{"compound": "trigonal Al3GaAs3Sb", "space_group": "P3m1", "method": "HSE06", "volume [Å³/atom]": 24.5}
{"compound": "triclinic PbCu2Ge3As6", "space_group": "P1", "method": "r2SCAN", "volume [Å³/atom]": 23.2}
{"compound": "trigonal GeSi2", "space_group": "P3m1", "system": "+2.4% uniaxial strain along [0001]", "method": "MS1", "volume [Å³/atom]": 21.3}
{"compound": "tetragonal CuIrLa2C", "space_group": "P4/mmm", "method": "SevenNet-0 (machine-learned potential)", "volume [Å³/atom]": 22.3}
{"compound": "Nowotny–Juza ZnLiAs", "method": "r2SCAN", "volume [Å³/atom]": 17.2}
{"compound": "tetragonal CuNa2TlO2", "space_group": "I4mm", "method": "PET-MAD-S 1.6+D3(BJ) (machine-learned potential)", "volume [Å³/atom]": 15.6}
{"compound": "monoclinic W2S5O", "space_group": "C2/m", "method": "PBEsol", "volume [Å³/atom]": 26.1}
{"compound": "AlB3N3As", "space_group": "R3m", "method": "PBEsol", "volume [Å³/atom]": 8.8}
{"compound": "tetragonal MgAuCaSi2", "space_group": "I-4m2", "method": "PBEsol", "volume [Å³/atom]": 18.9}
{"compound": "hexagonal GaLiY", "space_group": "P6_3/mmc", "system": "at 4 GPa", "method": "WC", "volume [Å³/atom]": 19.2}
{"compound": "rhombohedral GaHf2C", "space_group": "R3m", "method": "r2SCAN", "volume [Å³/atom]": 16.3}
{"compound": "monoclinic ZnCdBeS3", "space_group": "Cm", "method": "PBEsol", "volume [Å³/atom]": 18.9}
{"compound": "orthorhombic MgCdSTe", "space_group": "Pmm2", "method": "TPSS", "volume [Å³/atom]": 29.4}
{"compound": "V3GaC2", "space_group": "P63/mmc", "method": "SOGGA11", "volume [Å³/atom]": 11.4}
{"compound": "tetragonal PbMg2SiSb4", "space_group": "I-4", "system": "+0.8% biaxial strain in the (001) plane", "method": "PBEsol", "volume [Å³/atom]": 33.0}
{"compound": "PdNiGe", "space_group": "P4/nmm", "method": "HSE06", "volume [Å³/atom]": 13.4}
{"compound": "orthorhombic Al2NbTi2", "space_group": "Amm2", "method": "PBEsol", "volume [Å³/atom]": 16.2}
{"compound": "rhombohedral GaNb2C", "space_group": "R3m", "method": "r2SCAN", "volume [Å³/atom]": 14.4}
{"compound": "tetragonal VGeS4", "space_group": "I4_1md", "method": "r2SCAN+D3(BJ)", "volume [Å³/atom]": 18.7}
{"compound": "NaAlSnTeSe3", "space_group": "P1", "system": "at 4 GPa", "method": "PBEsol", "volume [Å³/atom]": 25.3}
{"compound": "zincite (ZnO)", "system": "-0.75% biaxial strain in the (10-10) plane", "method": "AM05", "volume [Å³/atom]": 11.8, "measured": "unstrained ZnO (P63mc): volume 11.90 Å³/atom (298 K, diffraction)"}
{"compound": "monoclinic OsAsSe", "space_group": "P2_1/c", "method": "PBEsol", "volume [Å³/atom]": 17.6}
{"compound": "trigonal ordered Hf0.5Ti0.5S2", "space_group": "P-3m1", "method": "r2SCAN+D3(BJ)", "volume [Å³/atom]": 20.8}
{"compound": "tetragonal TaPO5", "space_group": "P4/nmm", "method": "r2SCAN", "volume [Å³/atom]": 11.9, "measured": "TaPO5 (P21/c): volume 14.08 Å³/atom (diffraction)"}